Formula; Space group; System; experimental value; Theory; Remark; Result
BaMgAu; P-6m2; neutral antisite gold on the magnesium sublattice, 24 atoms per supercell, pure elements as reference; -; DFT (LDA); doubtful: it includes the strain energy of another functional's geometry; formation energy -0.47 eV
Y3Cu9ZnGa5; R32; dopant pair: middle; -; hybrid DFT (HSE06); doubtful: it includes the strain energy of another functional's geometry; interaction energy of the pair (negative for attraction) -0.002 eV
NiAu2; C2/m; -; -; PBEsol+DMFT; -; calculated band gap 0.00 eV
Hf4ZrS5Se5; Cm; 2D sheet, 2-layer slab; -; r2SCAN+D3(BJ); -; calculated band gap 1.04 eV
SrAgZn; P-62m; -; -; HSE12s; -; density of states within about 0.4 eV of the Fermi level 0.554 states/eV per atom
La3CdAlS7; P63; neutral Li interstitial, 24-atom cell, from the pure elements; -; DFT (LDA); doubtful: it includes the strain energy of another functional's geometry; formation energy -0.29 eV
Rb2NiSb2; -; slab model of the (100) surface, roughly 7 angstroms thick, using the ordered phase's crystallographic axes, outermost antimony atoms replaced by phosphorus; -; HSE12; -; electron affinity 0.83 eV
MnCo3Se4; P-43m; -; -; MS-B86bl; -; "density of states within about 0.4 eV of the Fermi level 0.774 states/eV per atom; spin polarisation near the Fermi level -5.73 %; largest spin moment on one atom 4.060 μB"
Ti3C2O; C2/m; -; -; DFT (PBEsol); -; calculated band gap 0.00 eV
Cs2SeCl6; Fm-3m; -; volume = 30.00 Å³/atom (diffraction); hybrid DFT (HSE06); -; volume 32.7 Å³ per atom
RuNi2Cu2Al5; -; slab model of the (110) surface, roughly 8 angstroms thick, using the ordered phase's crystallographic axes, outermost aluminum atoms replaced by platinum; -; HSE12s; -; density of states within about 0.2 eV of the Fermi level 0.400 states/eV per atom
Ag8Cu; P-3m1; neutral copper self-interstitial, 36-atom simulation cell; -; DFT (r2SCAN); -; density of states within about 0.4 eV of the Fermi level 0.268 states/eV per atom
TaWN; P4/nmm; -; -; LAK; -; density of states within about 0.4 eV of the Fermi level 0.220 states/eV per atom
Y2CuO4; Cmce; Lu substituting for Y, 1 in 8; -; hybrid DFT (HSE06); -; substitution energy 0.20 eV
Y2Cu2GeSn; P3m1; (11-20) surface plane, t_film = 4.4 Å; -; BEEF-vdW; -; electron affinity 3.62 eV
In4GaAs5; I-4m2; (100) surface plane, t_film = 8.5 Å; In0.8Ga0.2As (alloy, zinc blende, F-43m): band gap = 0.52 eV (film, 300 K, photoluminescence); hybrid DFT (HSE06); -; calculated band gap 1.45 eV